Simulation summary

formula, symmetry, system, measured, theory, result
FeCo4Ga, C2/m, -, -, r2SCAN, total magnetic moment per atom 1.6 μ_B/atom
ThB2O5, "C2/c, no. 15", -, volume 12.59 Å³/atom (diffraction), r2SCAN0, cell volume per atom 13 A^3/atom
dimolybdenum nitride (Mo2N), "P63/mmc, no. 194", -, "Mo2N (fcc, Fm-3m): density 9.46 g/cm³", r2SCAN, density ρ 9.51 g/cc; decomposition energy (negative if stable) 42 meV per atom; cohesive energy (E_coh) 5.67 eV per atom; total density of states (TDOS) at EF 0.81 per eV per atom
chalcopyrite silver indium telluride, -, -, "formation enthalpy -115.1 kJ/mol (powder, 298 K, solid-state EMF at 420-489 K)", HSE06+D3, formation energy -0.3 eV per atom
RbKO, Pnma, -, -, r2SCAN, cell volume per atom 21 A^3/atom
HfCu6Ga2Al2Ge2, "Immm, no. 71", -, -, PBEsol, rigidity modulus 58 GPa; modulus of elasticity in tension 150 GPa
Li4Pr4OsMo7O32, P1, -, -, r2SCANh, cell volume per atom 13 A^3/atom
Ni3Al2Si, "P-3m1, no. 164", -, -, PBEsol, density ρ 6.29 g/cc; decomposition energy (negative if stable) 27 meV per atom; total density of states (TDOS) at EF 0.31 per eV per atom
LiYSnWO6, P21, -, -, r2SCAN, cell volume per atom 13 A^3/atom
Sr10Ca2Ga4Al10O32Te, "I-4, no. 82", Be atom occupying an Al lattice site, -, "r2SCAN, against HSE06's band edges", deepest defect level measured from the nearest band edge 1.14 eV; energy of the defect's acceptor level (E_VBM = 0) 1.14 eV
Sr3Nb2O7, I4/mmm, -, -, r2SCAN, cell volume per atom 14 A^3/atom
Hg4SeS3(110) slab, "Pmn21, no. 31", -, -, r2SCAN+rVV10, γ_surf 0.3 J/m²